C5 Fe1 S5 [No. 15], at p = 4 GPa
functional: HSE12
computed min. direct gap: 2.643 eV
hole eff. mass (directional harmonic avg.): 1.201 m0

Ba1 Mg1 O8 S1 Se1 [No. 146], at p = 5 GPa
functional: DD-RSH-CAM
computed min. direct gap: 9.364 eV

Ca2 Cl6 Pb1 [No. 162], (0001) in-plane biaxial strain of +1.5%, no out-of-plane cell relaxation
functional: r²SCAN+D3(BJ)
computed min. direct gap: 4.428 eV

As1 I1 Te1 [No. 11], +1.2% equibiaxial strain in (100)
functional: HSE06+D3
computed min. direct gap: 1.324 eV
hole eff. mass (directional harmonic avg.): 0.913 m0
energy relative to the unstrained structure: 1.346 meV/atom
average in-plane stress (tensile positive): 0.555 GPa

alpha-N [No. 205]
functional: evGW@r²SCAN
computed min. direct gap: 15.34 eV
expt.: N2 (Pa-3): optical gap = 8.5 eV (film, 6 K, VUV absorption)

N2 Ti1 Zn1 [No. 156]
functional: TASK
computed min. direct gap: 1.852 eV

Hf1 N2 Pb1 [No. 129]
functional: HSE06
computed min. direct gap: 1.284 eV
hole eff. mass (directional harmonic avg.): 0.270 m0

Br5 K2 Li3 [No. 12]
functional: r2SCAN
computed min. direct gap: 5.300 eV

Br1 H2 La1 [No. 166], [112̄0], [0001] shear strain component = +2.25%
functional: revM06
computed min. direct gap: 5.434 eV

Cd4Te3Se [P-43m], +1.6% biaxial strain in the (001) plane
functional: BLYP
computed min. direct gap: 0.385 eV

Cd5 S2 Te4 Zn1 [No. 8], (001) in-plane biaxial strain of +3%, no out-of-plane cell relaxation
functional: HSE06
computed min. direct gap: 1.221 eV
average in-plane stress (tensile positive): 2.810 GPa

Ca1 Cl6 Cs1 Sb1 [No. 149], -0.5% equibiaxial strain in (0001)
functional: HSE06
computed min. direct gap: 4.465 eV
median optical transition energy: 9.150 eV
energy relative to the unstrained structure: 0.184 meV/atom
average in-plane stress (tensile positive): -0.138 GPa

As3 In5 P2 [No. 119], -0.8% equibiaxial strain in (110)
functional: HSE06
computed min. direct gap: 0.787 eV
energy relative to the unstrained structure: 1.013 meV/atom
average in-plane stress (tensile positive): -0.724 GPa
expt.: As3 In5 P2 (alloy, F-43m): band gap = 0.79 eV (film, 77 K, photoluminescence)

F1 Rb3 S1 [No. 221]
functional: evGW@r²SCAN
computed min. direct gap: 4.839 eV
median optical transition energy: 9.541 eV

C₆H₈As₂ [No. 14], at p = 4 GPa
functional: r²SCAN+D3(BJ)
computed min. direct gap: 1.035 eV

ZnIn2Se4 [R3m], +3% biaxial strain in the (0001) plane
functional: r²SCAN+D3(BJ)
computed min. direct gap: 0.276 eV
expt.: unstrained ZnIn2Se4 (phase not stated): smallest direct gap = 2.0 eV

C₁₀H₂Cl₂O₂S₂ [No. 14]
functional: HSE06+D3(BJ)
computed min. direct gap: 1.534 eV

C10H10O2S2 [C2/c], -1.5% biaxial strain in the (010) plane
functional: r²SCAN+D3(BJ)
computed min. direct gap: 3.813 eV

Cs1 F1 [No. 225], lattice parameters set to TlF values
functional: r2SCAN
computed min. direct gap: 5.685 eV

C2H8ClNOGe [P-1], at 4.5 GPa
functional: rev-vdW-DF2
computed min. direct gap: 4.241 eV

Ge1 Si1 [No. 164]
functional: HSE06
computed min. direct gap: 1.466 eV

C1 O2 [No. 9]
functional: v2-sregTM
computed min. direct gap: 7.771 eV

Cd1 Pb4 S3 Se2 [No. 139], +1.2% strain applied along the [001] axis
functional: evGW0@r²SCAN
computed min. direct gap: 1.118 eV

Hf1 S3 Se1 Ti1 [No. 8], [001], [010] shear strain component = +5.4%
functional: GW (G0W0 from HSE06)
computed min. direct gap: 1.172 eV